| formula | space group | system | theory | calculated band gap [eV] | experiment |
|---|---|---|---|---|---|
| MgLaZnIn | F-43m | (110) surface, 5.1 Å film | HSE06 | 0.00 | - |
| rhombohedral Fe2PtNi(11-20) surface | R-3m | 6.5 Å film | HSE06 | 0.00 | - |
| Sc3CuO | Cmcm | (110) surface, 9.4 Å film | HSE06 | 0.00 | - |
| Sc2Te3 | Fddd | (001) surface, 18.2 Å film | HISS | 1.25 | - |
| tetragonal ordered CsNa0.5Li0.5Te | P-4m2 | - | BEEF-vdW | 2.11 | - |
| α-osmium tetraphosphide(010) surface | P2_1/c | 18.7 Å film | r²SCAN+SOC | 0.59 | bulk OsP4 (r, CdP4 type, P21/c): band gap = 0.4 eV (powder, 300 to 500 K, thermal gap, twice the resistivity activation energy, resistivity vs temperature) |
| triclinic VO2 (vanadium(IV) oxide) | P-1 | (100) face, 4.6 Å film | HSEsol | 2.52 | bulk VO2 (P-1): band gap = 0.6 eV (infrared micro-reflectance and micro-ellipsometry) |
| orthorhombic ordered Mg0.2Hg0.8Se0.2Te0.8 | Imm2 | - | HSE06 | 0.31 | - |
| orthorhombic YSc2N3(100) surface | Cmcm | 11.4 Å film | PBEsol | 0.78 | - |
| tetragonal CdS (cadmium(II) sulfide) | P4_2/mnm | (101) face, 10.7 Å film | HSE06 | 2.60 | bulk CdS (P63mc): band gap = 2.58 eV (at 1.3 K) |
| Au6Ag5In | - | (001)-cut slab, about 12 Å thick ({110} on the underlying tetragonal axes), with Hg for the outermost Au | HSE06 | 0.00 | - |
| La2Rh2Zn | - | (001)-cut slab, about 12 Å thick (on the ordered crystal's own axes), with Cu for the outermost Rh | HSE06 | 0.00 | - |
| rhombohedral ordered Cd0.5Hg0.5S(10-10) surface | R-3m | 5.9 Å film | r2SCAN | 0.59 | - |
| monoclinic NbMoCr3C2 | Cm | - | LDA | 0.00 | - |
| tetragonal LaVO4 (lanthanum orthovanadate) | I4_1/a | (001) face, 14.8 Å film | HSE06 | 4.62 | bulk LaVO4 (monoclinic monazite, P21/c): band gap = 3.5 eV (powder) |
| trigonal Ag5Al | P-3m1 | - | HSE06 | 0.00 | - |
| TiNb2Sn | F-43m | (110) surface, 9.3 Å film | WC | 0.00 | - |
| MgYPt4Al2 | - | (11-20)-cut slab, about 9 Å thick (on the ordered crystal's own axes), with Zn for the outermost Mg | HSE06 | 0.00 | - |
| trigonal Mo2C (molybdenum hemicarbide) | P-31m | (10-10) face, 9.0 Å film | HSE06 | 0.00 | bulk Mo2C (phase not stated): band gap = 0 eV (a metal, no gap) |
| tetragonal TiNi3Al4(100) surface | I4/mmm | 3.9 Å film | PBEsol | 0.00 | - |
| AlB2 (aluminium diboride) | - | (10-11)-cut slab, about 10 Å thick, with In for the outermost Al | HSE06 | 0.00 | - |
| BiSb3Se4Te2 | Cm | - | HSE06@PBE | 0.86 | - |
| trigonal Na2ThAs2(10-11) surface | P-3m1 | 17.2 Å film | r2SCAN | 0.39 | - |
| orthorhombic Ti3IrO(110) surface | Cmcm | 8.6 Å film | HSE12s | 0.00 | - |
| tetragonal InSb (indium monoantimonide) | P4_2/mnm | (001) face, 11.6 Å film | GAM | 0.21 | bulk InSb (zincblende, F-43m): band gap = 0.18 eV (298 K) |
| orthorhombic Sr2BeP2(100) surface | Cmc2_1 | 7.9 Å film | HSEsol+SOC | 1.50 | - |
| rhombohedral KInSbH | R3m | - | MS-PBEl | 0.89 | - |
| hexagonal Mg3Y3AgZn2 | P-62m | - | OFR2 | 0.00 | - |
| RbZnInAs2 | C2/m | (100) surface, 20.2 Å film | HSE06 | 0.94 | - |
| trigonal SrZnO2 (strontium zincate) | P3_121 | (10-10) face, 16.3 Å film | HISS | 4.14 | SrZnO2 (Pnma): band gap = 3.95 eV (nanostructure, optical absorption edge) |
| Ca3AuIn3Si2 | P-62m | - | optB88-vdW | 0.00 | - |
| tetragonal Y5PtSe4(100) surface | I4/mmm | 4.0 Å film | HSE06 | 0.00 | - |